Q: What does HSE06 hybrid DFT give for Ca2Zn2As2S in R-3m, no. 166?
A: The calculated minimum direct energy gap is 1.76 eV.

Task: estimate the HSE06 hybrid DFT result for Tl3NbS4 in I-43m, no. 217.
Answer: calculated minimum direct energy gap 3.13 eV and calculated band gap including spin-orbit coupling 2.60 eV
When it is measured, the band gap is 2.58 eV.

Q: What does HSE06 hybrid DFT give for CdInAlO4 in P4122, no. 91?
A: The calculated minimum direct energy gap is 3.22 eV and the calculated band gap including spin-orbit coupling is 3.21 eV.

Task: estimate the HSE06 hybrid DFT result for B-type yttrium(III) oxide.
Answer: calculated minimum direct energy gap 5.83 eV
In the lab, Y2O3 (cubic, Ia-3) shows a band gap of 5.6 eV.

Task: estimate the r2SCAN+rVV10 result for BaVO3Cl in Pnma.
Answer: calculated minimum direct energy gap 2.49 eV

Q: What does HSE06 hybrid DFT give for bismuth(III) arsenate in P21/m, no. 11?
A: The calculated minimum direct energy gap is 5.15 eV, the calculated band gap including spin-orbit coupling is 4.52 eV, the mass per unit volume is 6.28 g/cm3 and the energy above the convex hull of competing phases is -153 meV/atom.
Measurements on BiAsO4 (phase not stated) find a density of 7.14 g/cm³.

Q: What does HSE06 hybrid DFT give for Sr4Bi6O19 in I23?
A: The calculated minimum direct energy gap is 1.53 eV.

Q: What does HSE06 hybrid DFT give for ilmenite-type magnesium metagermanate in R-3, no. 148?
A: The calculated minimum direct energy gap is 6.10 eV.
In the lab, MgGeO3 (Pbca) shows an optical gap of 5.68 eV (polycrystal, 295 K, diffuse reflectance).

Q: What does r2SCAN+rVV10 give for K6In2NHS5 in P1, no. 1 (NSP calculation)?
A: The calculated minimum direct energy gap is 2.40 eV.

Task: estimate the HSE06 hybrid DFT result for GaAlO3 in R3c, no. 161.
Answer: calculated minimum direct energy gap 5.97 eV
Experimentally, GaAlO3 (alloy, R-3c) has a band gap of 6.45 eV (film, XPS energy-loss onset).

Task: estimate the HSE06 hybrid DFT result for barium cobalt tantalate in P-3m1, no. 164.
Answer: calculated minimum direct energy gap 3.98 eV and calculated band gap including spin-orbit coupling 3.53 eV

Q: What does GGA-PBEsol give for Ca3Sc4O9 in C2/m, no. 12?
A: The calculated minimum direct energy gap is 3.02 eV.

Q: What does r2SCANh give for Y11Ga20AsO48 in P1?
A: The calculated minimum direct energy gap is 4.54 eV, the mass per unit volume is 5.78 g/cm3 and the energy above the convex hull of competing phases is 25 meV/atom.

Task: estimate the r2SCAN meta-GGA result for CaNd2Ga2O7 in Cc, no. 9 (remark: 4f levels left out).
Answer: calculated minimum direct energy gap 4.60 eV

Q: What does HSE06 hybrid DFT give for beryllium aluminum oxide in Pmma, no. 51?
A: The calculated minimum direct energy gap is 6.72 eV.
In experiments on BeAl2O4 (Pnma), the band gap is 9.0 eV (single crystal, 300 K, estimate from VUV reflection and luminescence excitation spectra).

Task: estimate the HSE06 hybrid DFT result for Ba2BeAlO3N in C2/m.
Answer: calculated minimum direct energy gap 3.71 eV

Task: estimate the HSE06 hybrid DFT result for Cd2ZnO3 in Imm2, no. 44.
Answer: calculated minimum direct energy gap 1.27 eV, mass per unit volume 6.37 g/cm3 and energy above the convex hull of competing phases 40 meV/atom

Task: estimate the HSE06 hybrid DFT result for MgCd4O5 in C2/m.
Answer: calculated minimum direct energy gap 1.80 eV

Q: What does HSE06 hybrid DFT give for AlWO4F in C2/c, no. 15?
A: The calculated minimum direct energy gap is 6.19 eV and the calculated band gap including spin-orbit coupling is 5.92 eV.

Q: What does HSE06 hybrid DFT give for CaY3ZnInSe8 in Pmn21, no. 31?
A: The calculated minimum direct energy gap is 2.77 eV and the calculated band gap including spin-orbit coupling is 2.60 eV.

Task: estimate the HSE06 hybrid DFT result for Tl2ZnO4 in Fd-3m, no. 227.
Answer: calculated minimum direct energy gap 1.11 eV, mass per unit volume 9.24 g/cm3 and energy above the convex hull of competing phases 74 meV/atom

Task: estimate the HSE06 hybrid DFT result for La2NdCuAl2O9 in P-3c1, no. 165 (remark: 4f levels left out).
Answer: calculated minimum direct energy gap 2.48 eV

Task: estimate the HSE06 hybrid DFT result for GeSi4P5 in P42/m, no. 84.
Answer: calculated minimum direct energy gap 1.45 eV

Task: estimate the HSE06 hybrid DFT result for VMnFeSi in F-43m, no. 216.
Answer: calculated minimum direct energy gap 1.11 eV